| compound | space group | system | theory | mean atomic volume [Å³/atom] | measured |
|---|---|---|---|---|---|
| tetragonal NaGaSnS4 | I-4, no. 82 | - | mBEEF | 27 | - |
| orthorhombic Li2GeSSe2 | Cmc2_1, no. 36 | - | PBE0-1/3 | 22 | - |
| orthorhombic copper germanium sulphide (Cu2GeS3) | Imm2, no. 44 | +2.4% strain applied along the [001] axis | r²SCAN | 18 | - |
| orthorhombic NiZnGa | Pmmm, no. 47 | - | SevenNet-0 (machine-learned potential) | 15 | - |
| monoclinic HfSn2Se4Te2 | C2/m, no. 12 | - | rVV10 | 30 | - |
| rhombohedral Mg2Pd3In | R-3m, no. 166 | - | r²SCAN | 18 | - |
| monoclinic HfTaS2Se2 | P2/m, no. 10 | - | r2SCAN+D3(BJ) | 22 | - |
| RhB | I4/mmm | - | PET-OMat-S (machine-learned potential) | 12 | - |
| monoclinic CdMg2SO2 | Cm, no. 8 | - | MACE-MPA-0 (machine-learned potential) | 17 | - |
| rhombohedral germanium carbide (GeC) | R-3m, no. 166 | - | OFR2 | 12 | - |
| BeCd2HgTe4 | I-42m | - | GAM | 34 | - |
| orthorhombic gold diantimonide (AuSb2) | Pnnm, no. 58 | - | PET-OMAD-S (machine-learned potential) | 26 | AuSb2 (Fm-3m): volume = 24.57 Å³/atom (diffraction) |